{"formula": "PtSeO₄", "sg": "Cmcm, #63", "xc": "r2SCAN meta-GGA", "average electron effective mass [mₑ]": 0.49}
{"formula": "Mg2MnAs2O8", "sg": "P-1", "xc": "DFT (PBEsol)", "mass density [g/cm³]": 3.919, "mean nearest-neighbour distance [Å]": 1.779, "unit cell dimension a [Å]": 5.287, "length of lattice vector b [Å]": 5.296, "unit-cell edge length c [Å]": 6.600, "average of the 4 shortest interatomic distances from the Mn site [Å]": 2.074}
{"formula": "Ti₃Pt₃GeSi₂", "sg": "Imm2, #44", "xc": "r2SCAN meta-GGA", "directionally averaged hole effective mass (harmonic mean) [mₑ]": 0.673, "median optical transition energy [eV]": 3.343}
{"formula": "InFeTa₂O₈", "sg": "Cm, #8", "xc": "HSE06 hybrid DFT", "maximum site-projected spin moment [μ_B]": 4.247}
{"formula": "ZnCd3S4", "sg": "Pm", "xc": "HSE06 hybrid DFT", "mass density [g/cm³]": 4.580, "mean nearest-neighbour distance [Å]": 2.451, "unit cell dimension a [Å]": 6.662, "length of lattice vector b [Å]": 4.072, "unit-cell edge length c [Å]": 7.095, "conventional unit cell angle β [°]": 90.08}
{"formula": "LaOsAl4", "sg": "Pmma", "case": "+2.4% biaxial strain in the (010) plane", "xc": "r2SCAN+rVV10", "electronic density of states near the Fermi level (within about 0.4 eV) [states/eV per atom]": 0.377}
{"formula": "ordered GaTe₀.₅Se₀.₅", "sg": "P6₃mc, #186", "xc": "r2SCAN0", "theoretical E_gap [eV]": 2.15, "experimental value": "GaTe0.5Se0.5 (alloy, monoclinic, C2/m): band gap 1.8 eV (nanostructure, photoluminescence)"}
{"formula": "In₂Ga₂P₃Sb", "sg": "Cm, #8", "xc": "r2SCAN meta-GGA", "volume per atom [Å^3/atom]": 25.1}
{"formula": "Hf3SiO8", "sg": "I-42m", "xc": "MACE-MPA-0 (machine-learned potential)", "formation enthalpy [eV atom⁻¹]": -3.49}
{"formula": "Al₆P₄SbAs", "sg": "C222, #21", "xc": "r2SCAN meta-GGA", "formation enthalpy [eV atom⁻¹]": -0.61}
{"formula": "ScRhPtSn", "sg": "I-4m2", "xc": "PET-OMAD-S (machine-learned potential)", "remark": "without LO-TO splitting", "highest Γ-point phonon frequency [cm-1]": 257}
{"formula": "Cd2SnS3", "sg": "P-3m1", "xc": "r2SCAN meta-GGA", "remark": "doubtful: the gap is so narrow that the bands may be inverted", "average electron effective mass [mₑ]": 0.22}
{"formula": "FeRu₅Si₄", "sg": "P4/mmm, #123", "xc": "AM05", "remark": "not the ground state", "total magnetic moment per atom [μB per atom]": 0.37}
{"formula": "Ag₄Cl₂IBr", "sg": "Fmm2, #42", "xc": "DFT (PBEsol)", "volume per atom [Å^3/atom]": 28.2}
{"formula": "CoFCl", "sg": "P2₁/m, #11", "case": "parallel spin alignment", "xc": "LDA+U", "total magnetic moment per atom [μB per atom]": 1.00}
{"formula": "Cd2Ge3O8", "sg": "C2/m", "xc": "MACE-MPA-0 (machine-learned potential)", "volume per atom [Å^3/atom]": 11.9}